- SnGa2MgAs4 (I-42m, No. 121): PBEsol CBM effective mass 0.03 m₀
- Zr2Al3Ge (Pmm2): PBEsol mean density of states in a window of roughly ±0.2 eV centred on EF 0.485 states/eV per atom, Voigt–Reuss–Hill shear modulus 46.59 GPa, Hill-averaged Young's modulus 122.3 GPa, Hill-averaged Poisson ratio 0.312, longitudinal sound speed in the polycrystalline material 5.704 km/s, polycrystalline transverse sound velocity 2.980 km/s
- MgCaSb (I4/mmm, No. 139): HSE06 ΔHf -0.83 eV per atom
- Zn2AlV2 (P1, No. 1): optB88-vdW mean density of states in a window of roughly ±0.4 eV centred on EF 0.756 states/eV per atom
- Ni2RuFeY4 (I4/mmm, No. 139), (110) in-plane biaxial strain of -1.5%: MS-B86bl theoretical band gap Eg 0.00 eV
- 2H-VTe2 (P63/mmc, No. 194): LDA (remark: doubtful) average volume per atom 23.4 Å^3/atom [experiment: VTe2 (C2/m): volume = 24.47 Å³/atom (diffraction)]
- PdO2 (P-3m1): LDA+U CBM effective mass 0.64 m₀
- RuLiAs2O6 (R3, No. 146): r2SCAN (remark: not the ground state; doubtful; without LO-TO splitting) highest Γ-point phonon frequency 773 cm^-1
- CuHfSc2 (P4/mmm, No. 123): RPA@r2SCAN (remark: doubtful: it includes the strain energy of another functional's geometry) ΔHf -0.09 eV per atom
- NbAlO4 (I41md, No. 109): SCAN theoretical minimum vertical band gap 2.555 eV
- Ga3P2Sb (I-4m2, No. 119): HSE06 theoretical minimum vertical band gap 1.236 eV [experiment: Ga3P2Sb (alloy, F-43m): band gap = 1.7 eV (film, spectroscopic ellipsometry)]
- BaScAgTeSe2 (Cmc21): HSE06 (remark: doubtful: it includes the strain energy of another functional's geometry) mixing enthalpy with respect to Cmcm BaScAgSe3 and Cmcm BaScAgTe3 3.625 meV per atom
- SnAuW4C2 (P-6m2, No. 187): r2SCAN mean density of states in a window of roughly ±0.2 eV centred on EF 0.705 states/eV per atom
- AlAg2Y (Fm-3m, No. 225): PBEsol bulk resistivity at room temperature 28.0 uOhm cm
- Ba2Sb2O7 (Imma), on the lattice of Sr2Sb2O7: DD-RSH-CAM theoretical minimum vertical band gap 5.413 eV
- BaCN2 (C2/m): PBEsol B0 53 GPa [experiment: BaCN2 (tetragonal, I4/mcm): bulk modulus = 69 GPa (powder, 300 K, high-pressure synchrotron X-ray diffraction in diamond anvil cell)]
- NbCsI6 (R-3m, No. 166): SCAN+rVV10 harmonic mean of the directional hole effective masses 1.384 m₀
- CdHg4SeTe4 (R3m, No. 160), cell parameters taken from Hg4ZnSeTe4: r2SCAN mean distance to the closest neighbouring atom 2.756 angstrom, Cd-site bond length averaged over the 4 nearest neighbours 2.790 angstrom
- Ag2Au4La (I4/mmm, No. 139): r2SCAN+SOC ΔHf -0.48 eV per atom
- Ga7P2As4Sb (R3m): HSE06 theoretical band gap Eg 0.50 eV
- ScPtRhZn (I-4m2): HSE06 average volume per atom 15.2 Å^3/atom
- Mg2La (Fd-3m): r2SCAN (remark: doubtful) mean density of states in a window of roughly ±0.2 eV centred on EF 0.813 states/eV per atom
- Ga2AgCuZr8 (P422, No. 89): SG4 ΔHf -0.28 eV per atom
- Mn2CaP2 (P-3m1, No. 164), +1.5% [0001] uniaxial strain: HSE06 (remark: doubtful) average volume per atom 21.3 Å^3/atom
- Mg2CdZnO4 (P4mm): B3LYP theoretical band gap Eg 2.54 eV
- WCs2O2S2 (C2/c, No. 15), (001) in-plane biaxial strain of -1.5%: PET-OMat-S (machine-learned potential) average volume per atom 31.3 Å^3/atom
- MgHgS2 (C2/m): PBEsol CBM effective mass 0.43 m₀
- Mn2LaGe2N (Cmmm, No. 65): PBEsol average volume per atom 14.7 Å^3/atom
- Cu2BeBr2Cl2 (Fmm2, No. 42): PBEsol average volume per atom 21.1 Å^3/atom
- TiSnS4 (I-4): evGW0@PBEsol theoretical minimum vertical band gap 2.991 eV
- Cu3AsSe4 (P-43m): LDA average volume per atom 20.5 Å^3/atom
- HfTiC (Pmn21): BEEF-vdW average volume per atom 14.8 Å^3/atom